Computed values

When the (010) surface of orthorhombic MgSiN2 in Pna21 (atoms: as cut) is calculated with r2SCAN+rVV10, the semilocal ionisation energy is 6.01 eV and the semilocal electron affinity is 1.26 eV.
We ran DFT-r2SCAN on ZnGaAsS in R3m and found that its volume is 21.3 Å³ per atom.
We ran DFT-r2SCAN on the Zn interstitial (Zn_{i}) in ScZrN in P-6m2 (remark: with the framework broken) and found that its binding energy of one added Zn atom is -0.35 eV.
When Zr2Sb2H in P-4m2 is calculated with DFT-r2SCAN, the shear modulus is 55 GPa and the Young's modulus is 134 GPa.
We ran DFT-r2SCAN on Tm4Rh7Ge6 in Im-3m and found that its shear modulus is 90 GPa and its Young's modulus is 225 GPa.
When CuAu2SbO4 in P1 is calculated with DFT-r2SCAN, the energy of formation is -0.48 eV per atom.
We ran DFT-HSE06 on HoScO3 in Pnma (remark: 4f levels left out) and found that its computed band gap is 6.39 eV. Experimentally, HoScO3 (Pnma) has a band gap of 5.95 eV (film, ellipsometry).
When the (111) face of UNi4Cu in F-43m is calculated with RPBE, the adsorption energy of H by RPBE is -0.59 eV, the adsorption energy of S by RPBE is -2.02 eV and the adsorption energy of H less that of S by RPBE is 1.43 eV.
When the (001) face of YMnSi in P4/nmm (without spin polarization) is calculated with r2SCAN+rVV10, the surface energy is 0.95 J/m².
When Ga2GeTe in I-42d is calculated with r2SCAN+rVV10, the density-of-states mass of the electrons is 0.05 mₑ, the density-of-states mass of the holes is 0.84 mₑ, the electrons' least distance to the next band, among the states near their edge is 0.42 eV, the electron mass in the lightest direction is 0.05 mₑ, the electron mass in the heaviest direction is 0.06 mₑ and the distance from the electrons' edge to the other spin's is 0.00 eV.
When Ni2SbAsO6 in P-1 is calculated with r2SCAN+U+rVV10, Reuss's bound at 300 K, the Reuss bulk modulus at 300 K by r2SCAN+U is 119.7 GPa.
We ran RPBE on the (10-10) surface of Hf3SiN2 in P63/mmc (remark: on (10−10), next to Hf, N and Si, at a higher saddle than the lowest, with the bond at 2.41 Å) and found that its transition-state energy for splitting N2 in RPBE is 1.171 eV.
When NaGaP in C2/m is calculated with r2SCAN+rVV10, the elongation of the equilibrium shape is 1.22, the flatness of the equilibrium shape is 1.513, the share of the equilibrium shape on its main form of face is 38 %, the mean surface energy of the equilibrium shape is 0.50 J/m², the formation energy of a 5 nm particle is -0.397 eV per atom and the sphericity of the equilibrium shape is 0.84.
When the (110) face of NaTlBi4 in Cmcm is calculated with r2SCAN+rVV10 (remark: perhaps lowered by a distortion), the surface energy is 0.41 J/m².
We ran DFT-r2SCAN on TaRhGe in Pnma and found that its shear modulus is 101 GPa and its Young's modulus is 266 GPa.
When Sc3Pb in I4/mmm is calculated with DFT-r2SCAN, the energy of formation is -0.35 eV per atom.
When Hf3Zr2N4 in C2/m is calculated with DFT-PBEsol, the density is 11.12 g/cm³, the energy above competing phases is 20 meV/atom and the states at Fermi level is 0.39 per eV per atom.
We ran DFT-r2SCAN on the (010) face of W3I7 in C2/c and found that its ionization potential is 5.86 eV.
When the (010) surface of Ba3In3Al2 in Cmcm is calculated with RPBE, the adsorption energy of C by RPBE is 3.29 eV.
When ZnZrNb2O8 in P2 is calculated with r2SCAN, with faces that a learned potential relaxed and DFT didn't, the formation energy of a 5 nm particle, from slabs that a learned potential relaxed and DFT didn't is -2.786 eV per atom.
We ran a hybrid's calculation of manganese's light (HSE06 ΔSCF on r2SCAN+U's structure, scaled to measurement) on Li2BaMg(PO4)2 in P-3 and found that its energy of Mn²⁺'s emission is 2.116 eV.
When CaRhH2 in P4/mmm is calculated with DFT-r2SCAN, the bulk modulus is 93 GPa.
When BiCr8Mo7F48 in R-3 is calculated with r2SCAN+U, the computed band gap is 3.03 eV.
When Pd3Tl2P in Cmcm is calculated with DFT-r2SCAN, the shear modulus is 27 GPa and the Young's modulus is 74 GPa.